A (001) slab of rutile hafnia (8.0 Å film) was studied in LDA, where its theoretical band gap equals 3.04 eV. Measurements on bulk HfO2 (phase not stated) find a band gap of 5.78 eV.
Within HSE06@PBE, a nanosheet of trigonal SSeW [P3̄m1] (3 layers) is found to have a theoretical band gap of 1.38 eV. Experiment gives SSeW (P3m1) an optical gap of 1.9 eV (film, 1 layer, 0 K, photoluminescence).
A nanosheet of monoclinic AgCuI₂ [P2₁/m] (1 layer) was studied in HSEsol, where its theoretical band gap equals 2.97 eV.
Within HSE06@PBE, HfPtS4 [P2/m] is found to have a theoretical band gap of 1.29 eV.